{"compound": "KRb3NiHgO4", "space_group": "Amm2, no. 38", "method": "HSE06", "largest on-site spin moment [μ_B]": 1.418}
{"compound": "BaPbV2Se6", "space_group": "P-6m2, no. 187", "method": "HSE06", "largest on-site spin moment [μ_B]": 1.872}
{"compound": "MgCuO3", "space_group": "R-3, no. 148", "system": "(0001)-oriented surface, t_film = 4.6 Å", "method": "r2SCAN+D3(BJ)", "largest on-site spin moment [μ_B]": 0.533}
{"compound": "GaFeO3", "space_group": "R32, no. 155", "method": "PBEsol+U", "remark": "not the ground state", "largest on-site spin moment [μ_B]": 4.242, "experimental value": "GaFeO3 (Pc2_1n, Pna21): ordered moment = 4.5 μB (for Fe, Fe2 site)"}
{"compound": "Li2MnO2", "space_group": "P-3m1, no. 164", "method": "PBEsol", "largest on-site spin moment [μ_B]": 4.146}
{"compound": "Sr2MnO4", "space_group": "I4/mmm", "method": "revTPSS", "largest on-site spin moment [μ_B]": 2.627, "experimental value": "ordered moment = 2.42 μB (K2NiF4 type, for Mn, along c, neutron diffraction)"}
{"compound": "zincblende SiGe", "system": "neutral H interstitial, 54-site supercell", "method": "HSE06", "largest on-site spin moment [μ_B]": 0.175}
{"compound": "HfTiZr2O8", "space_group": "Fmm2, no. 42", "system": "H-on-O substitution (4-fold site), 1 out of 16", "method": "r2SCAN", "remark": "doubtful: differences from other cells or methods may come from unequal k-meshes, smearings or other settings", "largest on-site spin moment [μ_B]": 0.625}
{"compound": "NaCrSe2", "space_group": "R-3m", "system": "(11-20) surface, 5.5 Å film", "method": "r2SCAN", "largest on-site spin moment [μ_B]": 3.441}
{"compound": "CrCl3 (chromium trichloride)", "system": "two-dimensional crystal", "method": "revPBE", "largest on-site spin moment [μ_B]": 3.154}
{"compound": "MgCr2O4 (magnesium chromite)", "space_group": "I4_1/amd, no. 141", "method": "TPSS", "largest on-site spin moment [μ_B]": 2.733, "experimental value": "ordered moment = 1.94 μB (for Cr, neutron diffraction)"}
{"compound": "alpha-beryllium diiodide", "space_group": "Ibam, no. 72", "system": "B-on-Be substitution, doped with 10% boron", "method": "LDA", "largest on-site spin moment [μ_B]": 0.247}
{"compound": "LiMnPO4", "space_group": "I-4", "system": "(100) surface, 7.2 Å film", "method": "LDA", "largest on-site spin moment [μ_B]": 4.560}
{"compound": "PbSnTe2", "space_group": "R-3m, no. 166", "system": "neutral Sn-on-Te antisite, 28-site supercell", "method": "LDA", "largest on-site spin moment [μ_B]": 0.000}
{"compound": "rokühnite (H4FeO2Cl2)", "method": "r2SCAN", "remark": "doubtful: it relaxed to a cell whose proportions differ from the given one's by over 8%", "largest on-site spin moment [μ_B]": 3.647}
{"compound": "CoSnO3", "space_group": "R3c", "method": "PBE+U", "remark": "not the ground state", "largest on-site spin moment [μ_B]": 2.641}